Calculated properties

MnSe (manganese monoselenide) (space group Pmc2$_1$), under uniaxial strain of -3% in the [100] direction; DFT (LDA); atomic volume 21.3 A^3/atom; vs observed: unstrained MnSe (P63mc): volume = 24.70 Å³/atom (diffraction)
orthorhombic germanium(II) selenide; GW (G0W0 from PBE); calculated band gap E$_g$ 0.87 eV; vs observed: band gap = 1.2 eV (optical)